First-principles data

compound & space group & system & theory & remark & result & measured \\
\hline
monoclinic ZrTi3O8 (zirconium titanium oxide) & P2/m & -3% (010) biaxial strain, out-of-plane dimension fixed & r²SCAN & without LO-TO splitting & top optical phonon 883 cm-1 & - \\
orthorhombic SrSnO2 (strontium tin oxide) & Cmc21 & - & LDA & - & mean electron mass 0.33 m_e & - \\
tetragonal MnCd2S3 (manganese cadmium sulfide) & I-4m2 & at the lattice parameters of MnHg2S3 & PBE & - & net moment 0.00 μB/atom & - \\
hexagonal ZrMoN2 (zirconium molybdenum nitride) & P-6m2 & [1-100] axis strained uniaxially by +1% & PET-OMAD-S (machine-learned potential) & - & energy relative to the unstrained cell 0.893 meV/atom; uniaxial stress, positive in tension 2.735 GPa & - \\
zabuyelite (Li2CO3) & - & ε_biax = +2.4% in the (001) plane & SevenNet-0 (machine-learned potential) & - & energy relative to the unstrained cell 3.867 meV/atom; mean in-plane stress, positive in tension 2.515 GPa & - \\
tetragonal CaRu2P2 (calcium ruthenium phosphide) & I4/mmm & - & r²SCAN & - & volume 16.2 Å³/atom & - \\
rhombohedral CuAlTi2O6 (copper aluminum titanium oxide) & R3 & ε_biax = -0.75% in the (0001) plane & PBEsol & - & volume 9.6 Å³/atom & - \\
Ruddlesden–Popper Li2SrNb2O7 & I4/mmm & [001] axis strained uniaxially by +0.5% & SevenNet-l3i5 (machine-learned potential) & - & energy relative to the unstrained cell 0.071 meV/atom; uniaxial stress, positive in tension 0.368 GPa & - \\
rock-salt LaS & Fm-3m & - & PBE & - & lattice constant a 5.882 Å; density 5.579 g/cm³; mean distance to the nearest neighbour 2.941 Å & a = 5.86 Å (NaCl type), density 5.61 g/cm³ (x-ray) \\
B1 PbSe & - & R3m before relaxation & GFN1-xTB (tight binding) & - & energy relative to the Cmcm structure 12.32 meV/atom & - \\
trigonal As1 In2 N1 & P3m1 & - & PBEsol & - & density 6.218 g/cm³; mean distance to the nearest neighbour 2.290 Å; lattice constant a 3.864 Å; lattice constant c 6.578 Å; mean distance from the In site to its first shell of neighbours 2.262 Å & - \\
monoclinic TaNbO5 (tantalum niobium oxide) & C2/m & - & PBEsol & doubtful: it includes the strain energy of another functional's geometry & energy of formation -2.80 eV/atom & - \\
orthorhombic Ge1 Si7 & Pmm2 & - & GFN1-xTB (tight binding) & - & theoretical band gap 0.32 eV & - \\
6H-SiC & P63mc & - & HSE06@PBE & - & theoretical band gap 2.97 eV & band gap 3.0 eV (6H, UV-Vis-NIR transmission) \\
orthorhombic Al1 In1 P6 Sc3 Y1 & Pmm2 & - & SevenNet-l3i5 (machine-learned potential) & - & volume 19.5 Å³/atom & - \\
Hf2Zr3S10 & - & sheet & PET-MAD-S 1.6 (machine-learned potential) & - & lowest optical phonon at the zone centre (negative if imaginary) 27.42 cm⁻¹ & - \\
rhombohedral Li2BiNbO6 (lithium bismuth niobium oxide) & R-3 & - & r²SCAN & - & theoretical smallest direct gap 2.072 eV & - \\
monoclinic Ag2 Ge1 O2 & C2/c & - & PBEsol & - & volume 15.0 Å³/atom & - \\
cubic AlN & F-43m & - & LDA & - & volume 10.3 Å³/atom & AlN (P63mc): volume 10.43 Å³/atom (diffraction) \\
orthorhombic RuW2NbO8 (ruthenium tungsten niobium oxide) & Cmmm & pressure: 3 GPa & PBEsol & - & volume 10.9 Å³/atom & - \\
zinc-blende GeC & - & - & PBEsol & - & longitudinal speed of sound in a polycrystal 8.094 km/s; transverse speed of sound in a polycrystal 5.063 km/s; elastic Debye temperature 727.4 K & - \\
monoclinic InGa2AlSb4 (indium gallium aluminum antimonide) & Cm & - & PBE & - & volume 31.4 Å³/atom & - \\
rhombohedral Mg2 S4 Se1 Zn3 & R3m & at the lattice parameters of Cd2Zn3S4Se & HSEsol & - & theoretical band gap 2.60 eV & - \\
cubic CsHgBr3 (cesium mercury bromide) & Pm-3m & - & LDA & doubtful: it includes the strain energy of another functional's geometry & energy of formation -1.30 eV/atom & - \\